CNS2F5 (P-1) was studied in HSE, where its theoretical smallest direct band-gap energy E_g,dir equals 4.52 eV.
Within HSE, hexagonal perovskite barium nickel trioxide is found to have a theoretical smallest direct band-gap energy E_g,dir of 3.25 eV.
calcite-type vanadium(III) borate was studied in HSE, where its theoretical smallest direct band-gap energy E_g,dir equals 2.90 eV.
Within HSE, AlSb (aluminium antimonide) (F4̄3m) is found to have a theoretical smallest direct band-gap energy E_g,dir of 2.31 eV and a theoretical band gap with SOC of 1.54 eV. Experimentally, it has a smallest direct gap of 2.15 eV and a band gap of 1.6 eV.
Within HSE, NiGeO₃ (R3̄) is found to have a theoretical smallest direct band-gap energy E_g,dir of 4.80 eV.
Within HSE, SiO₂ (silicon(IV) oxide) (C2/m) is found to have a theoretical smallest direct band-gap energy E_g,dir of 7.65 eV. When SiO2 (P42/mnm) is measured, the optical gap is 8.75 eV (single crystal, 290 K, optical absorption threshold).
Within HSE, Y₂CaSe₂S₂ (P2/m) is found to have a theoretical smallest direct band-gap energy E_g,dir of 2.39 eV.
Ca3MgSi2O8 (P21/c) was studied in HSE, where its theoretical smallest direct band-gap energy E_g,dir equals 6.85 eV.
Within HSE, AgPtO2 (P2/m) is found to have a theoretical smallest direct band-gap energy E_g,dir of 1.93 eV.
SbSeI (antimony selenide iodide) (Pnma) was studied in HSE, where its theoretical smallest direct band-gap energy E_g,dir equals 2.05 eV.
Within HSE, LiH₃As₂O₇ (P1̄) is found to have a theoretical smallest direct band-gap energy E_g,dir of 5.72 eV.
Na₂KBO₃ (Pmmn) was studied in HSE, where its theoretical smallest direct band-gap energy E_g,dir equals 4.99 eV.
rock-salt lead monoselenide was studied in HSE, where its theoretical smallest direct band-gap energy E_g,dir equals 0.72 eV. In the lab, it shows a smallest direct gap of 0.29 eV (rocksalt, 300 K).
Within HSE, Cu₂Ba₂O₃ (C2/m) is found to have a theoretical smallest direct band-gap energy E_g,dir of 3.63 eV.
Cu3TaTe4 (P-43m) was studied in HSE, where its theoretical smallest direct band-gap energy E_g,dir equals 2.28 eV.
V₃Ba₂O₉ (P2₁) was studied in HSE, where its theoretical smallest direct band-gap energy E_g,dir equals 3.29 eV.
SnCdAg₂Te₃S (Cm) was studied in HSE, where its theoretical smallest direct band-gap energy E_g,dir equals 0.61 eV.
Within HSE, CaTi(BO3)2 (R-3) is found to have a theoretical smallest direct band-gap energy E_g,dir of 4.91 eV.
Within HSE, double perovskite barium yttrium niobate is found to have a theoretical smallest direct band-gap energy E_g,dir of 4.50 eV and a theoretical band gap with SOC of 4.48 eV. In experiments on Ba2YNbO6 (Fm-3m), the band gap is 3.8 eV (powder, diffuse reflectance).
Within r²SCAN, Cu₃BaO₄ (Cmmm) is found to have a theoretical smallest direct band-gap energy E_g,dir of 1.05 eV.
AgAlS₂ (silver aluminum disulfide) (P3m1) was studied in HSE, where its theoretical smallest direct band-gap energy E_g,dir equals 2.94 eV and its theoretical band gap with SOC equals 2.84 eV. In experiments on AgAlS2 (I-42d), the band gap is 3.13 eV (single crystal, room-temperature gap). In experiments on AgAlS2 (chalcopyrite, I-42d), the band gap is 3.13 eV.
Within HSE, NbCoO₄ (C2/m) is found to have a theoretical smallest direct band-gap energy E_g,dir of 3.36 eV.
Within HSE, Ga₂Al₄O₁₀ (Pnnm) is found to have a theoretical smallest direct band-gap energy E_g,dir of 5.72 eV.
Within HSE, TlKSiSe₃ (C2/m) is found to have a theoretical smallest direct band-gap energy E_g,dir of 2.90 eV and a theoretical band gap with SOC of 2.45 eV.
Within HSE, ZnBa₂TeO₆ (Fm3̄m) is found to have a theoretical smallest direct band-gap energy E_g,dir of 2.62 eV.
Within HSE, MnTl₂SiTe₄ (I4̄2m) is found to have a theoretical smallest direct band-gap energy E_g,dir of 0.98 eV.
Within HSE, Zr₂MgO₅ (Cmcm) is found to have a theoretical smallest direct band-gap energy E_g,dir of 6.17 eV.
MnGa₂Se₄ (manganese selenogallate) (I4̄) was studied in HSE, where its theoretical smallest direct band-gap energy E_g,dir equals 2.69 eV, its theoretical band gap with SOC equals 2.64 eV, its D_calc equals 4.73 g/cm3 and its decomposition energy (negative if stable) equals -18 meV atom⁻¹. In the lab, it shows an optical gap of 2.5 eV (at 298 K, from a Tauc plot of absorption, on a single crystal) and a band gap of 2.67 eV (defective chalcopyrite, single crystal, 0 K, temperature-dependent optical absorption).
SrCd2As2 (P-3m1) was studied in HSE, where its theoretical smallest direct band-gap energy E_g,dir equals 0.87 eV.
Within r2SCAN+rVV10, InCdAgS₃ (Cm) is found to have a theoretical smallest direct band-gap energy E_g,dir of 0.57 eV.
SbS₂ (P2₁) was studied in HSE, where its theoretical smallest direct band-gap energy E_g,dir equals 1.81 eV.
Within HSE, juangodoyite Na₂CuC₂O₆ is found to have a theoretical smallest direct band-gap energy E_g,dir of 4.30 eV.